Simulation summary

crystal & symmetry & functional & result & observed \\
\hline
wurtzite MgTe & P6$_3$mc & BLYP & computed band-gap energy 2.27 eV & band gap 3.49 eV (β, wurtzite, direct) \\
inverse Heusler Fe$_2$CoSi & - & vdW-DF3-opt2 & lattice constant a 5.567 Å & a = 5.64 Å (polycrystal, 295 K, powder X-ray diffraction) \\
full-Heusler Co$_2$FeGa & - & PBE & net magnetic moment μ 1.26 μ_B/atom & saturation moment per atom 1.29 μB \\
hexagonal close-packed Ru & - & r2SCAN & cell length c 4.260 Å & a = 2.706, c = 4.281 Å (hexagonal) \\